crystal & space group & system & method & remark & computed band gap [eV] & experiment \\
\hline
K2AgBr3 & P-3m1 & on the lattice of K2AgCl3 & PBE0 & - & 4.4 & - \\
ordered Ge$_{0.5}$Si$_{0.5}$C & P-6m2, hexagonal & pressurized to 8 GPa & HSE03 & - & 0.0 & - \\
Ta$_{2}$NbTiN$_{4}$ & P3m1, trigonal & - & PBE & - & 0.0 & - \\
LiGaSSe & - & freestanding sheet & HSE06 & - & 0.0 & - \\
Fe2Co3Pt3 & P-4m2 & +0.8% biaxial strain in the (001) plane & PBE & - & 0.0 & - \\
Ge$_{2}$N$_{2}$O & Cmc2$_{1}$, orthorhombic & +3% (001) biaxial strain & HSE03 & - & 3.3 & - \\
Si$_{8}$CGe$_{7}$ & C2, monoclinic & - & PBEsol & - & 0.3 & - \\
SnSi$_{5}$C$_{6}$ & P3m1, trigonal & +2.4% (0001) biaxial strain & HSE06@PBE & - & 2.0 & - \\
MgZn$_{2}$O$_{3}$ & Cm, monoclinic & under uniaxial strain of -1% in the [010] direction & HSE06@PBE & - & 3.1 & MgZn2O3 (alloy, P63mc): band gap 3.99 eV (film, optical transmission) \\
Hg$_{4}$ZnSeTe$_{4}$ & R3m, rhombohedral & - & revPBE+D3(BJ) & - & 0.0 & - \\
In$_{3}$Ga$_{2}$AlN$_{6}$ & P3m1, trigonal & - & HSE06 & - & 1.5 & - \\
ordered Sn$_{0.5}$Ge$_{0.5}$Te & P4/mmm, tetragonal & - & SCAN & - & 0.0 & - \\
TiN & P63/mmc & - & PBE+SOC & - & 0.0 & TiN (rock-salt (B1), Fm-3m): band gap 0 eV (a metal, no gap) \\
CrVS4 & P-6m2 & -1.5% biaxial strain in the (0001) plane & LDA & - & 0.0 & - \\
MgCdZn$_{2}$O$_{4}$ & P3m1, trigonal & ordered, space group P3m1, 30% unlike pairs & HSE06@PBE & - & 2.0 & - \\
PbSnAs$_{2}$ & R3m, rhombohedral & - & r²SCAN+D3(BJ) & - & 0.5 & - \\
HfTi$_{2}$VS$_{8}$ & Pmmm, orthorhombic & - & HSE06 & - & 0.0 & - \\
rhombohedral BaTiO$_{3}$ & - & +2.4% (0001) biaxial strain & r²SCANh & - & 3.9 & unstrained BaTiO3 (tetragonal, P4mm): band gap 3.3 eV \\
ordered Zr$_{0.5}$Ti$_{0.5}$O$_{2}$ & P2$_{1}$, monoclinic & under uniaxial strain of +3% in the [010] direction, other dimensions fixed & LDA & - & 2.5 & unstrained Zr0.5Ti0.5O2 (alloy, Pbcn): band gap 3.65 eV (diffuse reflectance at room temperature) \\
HfZrNbN$_{3}$ & I4mm, tetragonal & +3% (001) biaxial strain & PBE & - & 0.0 & - \\
BiScO$_{3}$ & R3m, rhombohedral & fixed BiRuO$_{3}$ cell & LDA & - & 2.0 & - \\
Sn$_{2}$BiNbO$_{6}$ & - & freestanding sheet & HSE06 & - & 3.7 & - \\
ScBi$_{2}$FeO$_{6}$ & R3, rhombohedral & sheared by +4.5% between the [11-20] and [0001] axes & PBEsol0 & not the ground state & 4.2 & - \\
BiCu$_{3}$S$_{3}$ & R-3, rhombohedral & +1.6% biaxial strain parallel to (0001), zero out-of-plane strain & PBE+D3 & - & 0.5 & unstrained BiCu3S3 (P212121): optical gap 1.45 eV (approximate value) \\